DFT results

D023 ZrAl3 (I4/mmm) by revTPSS -> ΔEf -0.51 eV per atom [experiment: formation enthalpy -196 kJ/mol (Knudsen effusion)]
PtHg2 (P4/mmm) by HSEsol -> volume 21.6 Å³ per atom [experiment: volume 21.33 Å³/atom (diffraction)]